DFT results

SrLaAg2Bi2 in P-3m1 by r2SCAN+SOC => V/N 29.4 Å³/atom
MgAgAs in P4/nmm, on the lattice of MgAgSb by rMS-RPBEl => calculated band gap 0.00 eV
ScCuS2 in P3m1 by DFT-r2SCAN => V/N 18.1 Å³/atom [measured: volume = 18.40 Å³/atom (diffraction)]
MgH4O2BrCl in Cm by DFT-PBEsol (remark: without LO-TO splitting) => highest optical phonon frequency at Γ 3436 cm^-1
Mo3TeS2Se3 in Cm by rVV10 => heat of formation -0.64 eV/atom
Al5P2As3 in C2 by DFT-PBEsol => V/N 21.8 Å³/atom
ordered Zr0.5Hf0.5Se2 in C2/m by DFT-HSE06 => calculated minimum direct band gap 1.047 eV
Cu3SbS4 in P-43m by SevenNet-l3i5 (machine-learned potential) => lowest Γ-point phonon frequency excluding acoustic modes (imaginary reported as negative) 52.11 cm^-1
Pd2AgAu in P2/m by DFT-HSE06 (remark: without LO-TO splitting) => highest optical phonon frequency at Γ 197 cm^-1
CoAl2 in Fm-3m by vdW-DF-C09 => V/N 14.9 Å³/atom
Na3CdH5 in I4/mcm by DFT-HSE06 => calculated band gap 4.03 eV
SrB2PtO6 in R-3 by DFT-r2SCAN => lowest Γ-point phonon frequency excluding acoustic modes (imaginary reported as negative) 120.7 cm^-1, direction-averaged optical dielectric constant 4.102, orientationally averaged refractive index in the long-wavelength limit 2.025, birefringence Δn (ne − no) -0.357
SrAgZn in Imm2 by PET-OMAD-S (machine-learned potential) => incompressibility 42 GPa
ordered Mg0.8Zn0.2S0.8Se0.2 in R3m by MACE-MPA-0 (machine-learned potential) => lowest Γ-point phonon frequency excluding acoustic modes (imaginary reported as negative) 41.06 cm^-1
La2Cu3Ge in Pmm2 by SOGGA11 => heat of formation -0.45 eV/atom
Rb3Ag2AuCl6 in C2/m by DFT (LDA) (remark: doubtful: it includes the strain energy of another functional's geometry) => heat of formation -1.16 eV/atom
Na2ScInBr6 in R3 by DFT-r2SCAN => lowest Γ-point phonon frequency excluding acoustic modes (imaginary reported as negative) 37.29 cm^-1, direction-averaged optical dielectric constant 3.680, orientationally averaged refractive index in the long-wavelength limit 1.918
SnSi2 in I-4m2, (001)-plane biaxial strain: +2% by DFT-r2SCAN => strain perpendicular to the (001) plane -1.617 %
Ti4Fe in I4/m, pressure: 12 GPa by DFT-r2SCAN => lowest Γ-point phonon frequency excluding acoustic modes (imaginary reported as negative) 102.5 cm^-1
ThCr2Si2-type SrRh2As2 by DFT-PBEsol => electron-phonon resistivity at 300 K 43.4 uOhm cm
tetragonal AgGaS2, uniaxially strained by +1.5% along [001] by DFT (LDA) (remark: without LO-TO splitting) => highest optical phonon frequency at Γ 360 cm^-1 [measured: unstrained AgGaS2 (I-42d): highest zone-centre phonon = 368.3 cm⁻¹ (E(TO) mode)]
PdS2F in C222_1 by DFT-PBEsol => heat of formation -0.64 eV/atom
ordered WSi0.75Ge0.25 in C2/m, fixed Ti4Si3Ge cell by DFT (LDA) (remark: doubtful: a control may not isolate what it is meant to, or may not be quite as described) => electronic density of states near the Fermi level (within about 0.2 eV) 0.736 states/eV per atom
Hf2VS2Se4 in P3m1 by rVV10 => heat of formation -1.14 eV/atom